First-principles data

formula	symmetry	system	method	remark	result	experiment
C3H6WN2O6	P21/m	-	r2SCAN	-	mean electronic relative permittivity 2.732; long-wavelength refractive index (mean over directions) 1.653	-
BaSrCa4P2Bi2	I4mm	-	AK13	-	mean electronic relative permittivity 6.575; long-wavelength refractive index (mean over directions) 2.564	-
K2TaNbO6	Cm	+2% uniaxial strain along [001]	r²SCAN+D3(BJ)-ATM	-	mean electronic relative permittivity 4.798; long-wavelength refractive index (mean over directions) 2.191	KTa0.5Nb0.5O3 (alloy): refractive index = 2.275 (film, at 488 nm)
cubic perovskite BaO3Ti	-	-	AK13	-	mean electronic relative permittivity 6.157; long-wavelength refractive index (mean over directions) 2.481; birefringence (extraordinary less ordinary index) 0.000	refractive index = 2.4 (cubic perovskite, single crystal); BaO3Ti (tetragonal perovskite, P4mm): electronic permittivity = 5.3 (single crystal, ellipsometry); BaO3Ti (tetragonal, P4mm): size of the birefringence = 0.073 (single crystal, 293 K, average of four crystals, optically negative)
AuGaSTe	Cc	-	PBEsol	-	mean electronic relative permittivity 10.67; long-wavelength refractive index (mean over directions) 3.266	-
As4IrRh3Zr4	P-43m	-	PBEsol	doubtful	mean electronic relative permittivity 17.00; long-wavelength refractive index (mean over directions) 4.124	-
CsBaHgBi	F-43m	-	PBEsol	doubtful	mean electronic relative permittivity 19.84; long-wavelength refractive index (mean over directions) 4.454	-
HfO2Se2Zr	Pmm2	at 4 GPa	PBEsol	doubtful	mean electronic relative permittivity 10.72; long-wavelength refractive index (mean over directions) 3.275	-
B2O6PbSr	R-3	-	EV93	-	mean electronic relative permittivity 3.554; long-wavelength refractive index (mean over directions) 1.885; birefringence (extraordinary less ordinary index) -0.244	-
AlPSSi	P3m1	-	HLE16	-	mean electronic relative permittivity 5.713; long-wavelength refractive index (mean over directions) 2.390; birefringence (extraordinary less ordinary index) -0.608	-
Sc3AlGaN5	Imm2	-	PBEsol	doubtful	mean electronic relative permittivity 9.644; long-wavelength refractive index (mean over directions) 3.106	-
MgZn2O3	I-4m2	+2% biaxial strain in the (110) plane, other dimensions held	PBEsol	doubtful	mean electronic relative permittivity 4.321; long-wavelength refractive index (mean over directions) 2.079	-